First-principles data

Compound & Space group & System & Functional & Remark & Result & measured \\
\hline
KAuO & I4/mmm & (110) surface & DFT (r2SCAN) & - & VBM depth below vacuum 3.58 eV & - \\
C9GeSi8 & No. 157 & - & r²SCAN+rVV10 & - & incompressibility 226 GPa & - \\
Al12Ga & No. 166 & - & DFT (r2SCAN) & - & magnetic moment 0.00 μB per atom & - \\
FeGdS32Sc30Te16 & No. 25 & - & r²SCAN+rVV10 & the magnetic order is undecided & maximum local magnetic moment 6.97 μB; μ_0M_s 0.07 T; magnetic energy difference ΔE = E_other − EFM (lowest-energy other order) 0.0 meV per magnetic atom & - \\
cesium hexafluorotantalate (CsTaF6) & No. 166 & - & DFT (r2SCAN) & - & magnetic moment 0.00 μB per atom & - \\
cesium tantalate (CsTaO3) & No. 14 & - & hybrid DFT (HSE06) & - & theoretical Eg 5.86 eV & - \\
GaS3Sc & No. 62 & - & r²SCAN+rVV10 & - & modulus of rigidity 22 GPa; E-modulus 55 GPa & - \\
cubic Sc2O3 & Ia-3 & - & DFT (r2SCAN) & - & mean atomic volume 11.9 Å³ per atom & volume = 11.96 Å³/atom (diffraction) \\
Co9Ga8Sn2 & No. 123 & - & DFT (r2SCAN) & the magnetic order is undecided & magnetic energy difference ΔE = E_other − EFM (lowest-energy other order) -37 meV per magnetic atom & - \\
CoGe2Sm & No. 71 & - & DFT (r2SCAN) & - & E_f -0.60 eV per atom & - \\
Ge7Ir2Pt & No. 139 & compare: mixture & DFT-PBEsol & - & GGA-PBEsol atomic volume 16.82 Å³ per atom; E_form at the PBEsol level -0.269 eV per atom & - \\
calcium superoxide (Ca(O2)2) & No. 139 & He interstitial & DFT (r2SCAN) & - & difference in total cell magnetic moment (with minus without one interstitial He atom) 0.00 μB & - \\
GeS8Sc2Zr2 & No. 14 & - & DFT (r2SCAN) & - & modulus of rigidity 27 GPa; E-modulus 67 GPa & - \\
Cd2Al2O5 & Ima2 & - & DFT (r2SCAN) & - & magnetic moment 0.00 μB per atom & - \\
gadolinium borate (GdBO3) & No. 62 & (0 1 1)-oriented surface, against: SiC & DFT (r2SCAN) & about 1.0 eV more on a face of like energy; the crystal distorts in a learned potential & ionization potential (semilocal DFT) 5.97 eV; electron affinity (semilocal DFT) 1.62 eV & - \\
C4SrTa4(1 1 0) slab & No. 87 & - & DFT-PBEsol & - & E_vac − EF 2.15 eV & - \\
TlBiMoO5 & P-1 & - & DFT-PBEsol & - & modulus of rigidity 13 GPa; E-modulus 33 GPa & - \\
La2O7Te2 & No. 227 & - & hybrid DFT (HSE06) & - & theoretical min. direct gap 2.80 eV; theoretical energy gap including spin-orbit interaction 2.33 eV & - \\
CuGaS12Zn10 & No. 8 & - & r²SCANh & - & magnetic moment 0.00 μB per atom & - \\
AgO3Tc & No. 167 & - & DFT (r2SCAN) & - & E_f -1.10 eV per atom & - \\
Hf5Ge3Si2O20 & I-4 & - & DFT (r2SCAN) & - & crystal density 8.16 g/cm³; decomposition energy ΔEd (compound minus competing phases) 33 meV atom⁻¹; cohesive energy 6.70 eV per atom & - \\
Rb3S32Ta3W13 & No. 174 & - & DFT (r2SCAN) & - & electronic part of the relative permittivity at the r²SCAN level 7.56 & - \\
silver metagermanate (Ag2GeO3) & No. 87 & - & hybrid DFT (HSE06) & - & theoretical min. direct gap 1.71 eV & - \\
Al6MgZr7 & No. 187 & - & DFT (r2SCAN) & - & magnetic moment 0.00 μB per atom & - \\
Al2ScTa(1 1 2) slab & No. 139 & - & DFT (r2SCAN) & - & E_vac − EF 4.15 eV & - \\
O4Pb2Th & No. 139 & - & hybrid DFT (HSE06) & - & theoretical min. direct gap 3.02 eV & - \\
F18Pb3Y4 & No. 217 & - & DFT (r2SCAN) & - & crystal density 6.61 g/cm³; cohesive energy 5.35 eV per atom & - \\
AlCaGeLaTe2(0001) slab & No. 166 & - & r²SCAN+rVV10 & - & VBM depth below vacuum 6.05 eV & - \\
TiP & P63/mmc & (10-10) surface & DFT (r2SCAN) & - & E_vac − EF 4.42 eV & - \\
KLaNb4O12 & No. 31 & - & DFT (r2SCAN) & - & crystal density 5.14 g/cm³; decomposition energy ΔEd (compound minus competing phases) -1 meV atom⁻¹; cohesive energy 6.64 eV per atom & - \\
yttrium orthoaluminate (YAlO3) & No. 62 & - & an estimate of Ce³⁺'s light (r²SCAN+U ΔSCF and a learned potential's force constants) & - & estimated Ce³⁺ Stokes shift 0.18 eV; est. emission FWHM per band (Ce³⁺ doublet, 300 K) 175 meV & - \\
Be3Cu29Ge4 & No. 8 & - & DFT (r2SCAN) & - & E_f 0.03 eV per atom & - \\